We ran MACE-MPA-0 (machine-learned potential) on ZnCdTe2 (P-4m2, tetragonal) and found that its volume per atom is 33.2 A^3/atom. We ran DFT-r2SCAN on GaIn5N6 (P3m1, trigonal) and found that its volume per atom is 14.9 A^3/atom. We ran DFT-PBEsol on In2CdGeO6 (P-6m2, hexagonal) (at 5 gigapascals) and found that its volume per atom is 12.5 A^3/atom. We ran DFT-PBEsol on TiCsOSe (Pmm2, orthorhombic) and found that its volume per atom is 26.2 A^3/atom. We ran Stillinger-Weber (force field) on Zn7S4Se3 (R3m, rhombohedral) and found that its volume per atom is 21.1 A^3/atom. We ran DFT-PBE on GeSi2N4 (Pm, monoclinic) (ε_[100] = +1.5%, uniaxial) and found that its volume per atom is 11.3 A^3/atom. We ran DFT (LDA) on Mg2Cl3Br (P3m1, trigonal) and found that its volume per atom is 21.9 A^3/atom. When SnHfO4 (I41/a, tetragonal) (at 12 gigapascals) is calculated with DFT-r2SCAN, the volume per atom is 10.7 A^3/atom. We ran vdW-DF2 on Cd2SeTe (R3m, rhombohedral) (biaxial ε∥ = +3%, (0001) plane) and found that its volume per atom is 37.6 A^3/atom. We ran DFT-r2SCAN on In2Ga3As5 (Imm2) and found that its volume per atom is 24.9 A^3/atom. We ran DFT-r2SCAN on GaAl2As3 (P3m1) (+2% biaxial strain in the (11-20) plane) and found that its volume per atom is 23.5 A^3/atom. We ran DFT (LDA) on cadmium(II) oxide (P4/nmm, tetragonal) and found that its volume per atom is 12.4 A^3/atom. Measurements on CdO (Fm-3m) find a volume of 12.95 Å³/atom (diffraction). When Zn2SSe (P-4m2) (+1.5% biaxial strain in the (001) plane) is calculated with LAK, the volume per atom is 22.3 A^3/atom. When SiZr3O8 (Pmmm, orthorhombic) is calculated with DFT-PBEsol, the volume per atom is 10.1 A^3/atom. We ran rigid-ion Morse (force field) on Ruddlesden-Popper Sr2ZrO4 (I4/mmm) (at 12 GPa) and found that its volume per atom is 14.6 A^3/atom. We ran PET-OMat-S (machine-learned potential) on Ag5In3O4 (C2/m, monoclinic) (at 6 gigapascals) (remark: doubtful: it relaxed to a cell whose proportions differ from the given one's by over 8%) and found that its volume per atom is 18.0 A^3/atom. We ran DFT-PBE on CuAgSr4O8 (C2/m, monoclinic) (biaxial ε∥ = -1.5%, (001) plane) and found that its volume per atom is 14.0 A^3/atom. When Mn17Dy2C3 (R-3m, rhombohedral) is calculated with DFT-PBE, the volume per atom is 12.0 A^3/atom. When NaLaTi2O6 (Fm-3m) (at 6 GPa) is calculated with SevenNet-0 (machine-learned potential), the volume per atom is 11.5 A^3/atom. We ran DFT-r2SCAN on Al3InN4 (Pm, monoclinic) and found that its volume per atom is 11.6 A^3/atom. We ran DFT-r2SCAN on AlIn3P3Sb (Amm2, orthorhombic) and found that its volume per atom is 26.5 A^3/atom. When Al4CuAu (Cccm, orthorhombic) (ε_[100] = -2.4%, uniaxial) is calculated with DFT-PBE, the volume per atom is 16.1 A^3/atom. When MoZrS5 (I4mm, tetragonal) (at 2 gigapascals) is calculated with DFT-PBE, the volume per atom is 33.9 A^3/atom. When zinc-blende SiGe (F-43m) is calculated with DFT (LDA), the volume per atom is 20.8 A^3/atom. We ran DFT-PBE on K2Hg3Ge2Te8 (C2) and found that its volume per atom is 38.9 A^3/atom. When ZnMgTe2 (R3m, rhombohedral) is calculated with MACE-MPA-0+D3(BJ) (machine-learned potential), the volume per atom is 30.8 A^3/atom. We ran Stillinger-Weber (force field) on Zn4S3Se (P3m1, trigonal) and found that its volume per atom is 20.6 A^3/atom. We ran DFT (LDA) on Sn3Cu (C2/m, monoclinic) and found that its volume per atom is 22.2 A^3/atom. When SnHfSe4 (P3m1, trigonal) (at 1.5 gigapascals) is calculated with PET-OMat-S+D3(BJ) (machine-learned potential), the volume per atom is 24.3 A^3/atom. When Cs2AgScCl6 (P-3m1) is calculated with DFT-PBE, the volume per atom is 31.3 A^3/atom. We ran DFT (LDA) on titanium(IV) sulfide (P-3m1, trigonal) and found that its volume per atom is 17.4 A^3/atom. Measurements on TiS2 (P-3m1) find a volume of 19.14 Å³/atom (diffraction). We ran PET-OMat-S (machine-learned potential) on Zn2Sc (I41/amd, tetragonal) and found that its volume per atom is 17.3 A^3/atom.